Calculated properties

* RuPt [P4/mmm]: GGA-PBEsol cell volume per atom 14 Å³ per atom
* cubic LaAlO$_{3}$, +2.4% biaxial strain in the (001) plane: CHGNet 0.3.0 (machine-learned potential) cell volume per atom 11 Å³ per atom [measured: unstrained LaAlO3 (Pm-3m): volume = 11.11 Å³/atom (diffraction)]
* LaTiO$_{3}$ [#156]: SevenNet-l3i5 (machine-learned potential) cell volume per atom 14 Å³ per atom [measured: LaTiO3 (Pm-3m): volume = 12.05 Å³/atom (diffraction)]
* Co$_{3}$Cu$_{3}$Al$_{2}$ [#69]: EAM (force field) cell volume per atom 13 Å³ per atom